Task: estimate the PBEsol result for CdMgTe2 in P3m1.
Answer: V/N 34 Å³ per atom

Q: What does PBEsol give for Ga4AsSb3 in Cm (at 0.5 gigapascals)?
A: The V/N is 27 Å³ per atom.

Task: estimate the PBEsol result for Pb4SnTe5 in R-3m.
Answer: V/N 33 Å³ per atom

Task: estimate the WC result for full-Heusler TaFe2Al in Fm-3m.
Answer: V/N 13 Å³ per atom

Task: estimate the LDA result for Mg3Sn in Pm-3m.
Answer: V/N 21 Å³ per atom

Task: estimate the rev-vdW-DF2 result for Pb5MgS4Se2 in Amm2.
Answer: V/N 26 Å³ per atom

Task: estimate the r2SCAN result for niobium nitride in P-62m.
Answer: V/N 11 Å³ per atom
In the lab, NbN (Fm-3m) shows a volume of 10.47 Å³/atom (diffraction).

Task: estimate the MACE-MPA-0 (machine-learned potential) result for NaAu3S2 in Fd-3m.
Answer: V/N 21 Å³ per atom

Task: estimate the r2SCAN result for HfZrTi2Ge4Si4 in C222 (uniaxially strained by +1.5% along [010]).
Answer: V/N 16 Å³ per atom

Q: What does PET-MAD-S 1.6+D3(BJ) (machine-learned potential) give for BeAl2P2S in P-6m2?
A: The V/N is 18 Å³ per atom.

Task: estimate the PET-OMAD-S (machine-learned potential) result for YGaAl2N4 in P-42m (uniaxially strained by +1% along [001]).
Answer: V/N 12 Å³ per atom

Q: What does PBEsol give for MoW4Ge3Si7 in Cm?
A: The V/N is 14 Å³ per atom.